Formula; Symmetry; System; Theory; Remark; Highest-frequency Γ mode without LO–TO splitting [cm^-1]; measured
C40 CrSi2; P6222; at 4.5 GPa; DFT-LDA; without LO-TO splitting; 502; CrSi2 (P6422) at ambient pressure: highest zone-centre phonon 456 cm⁻¹ (single crystal, 295 K, circularly polarised Raman)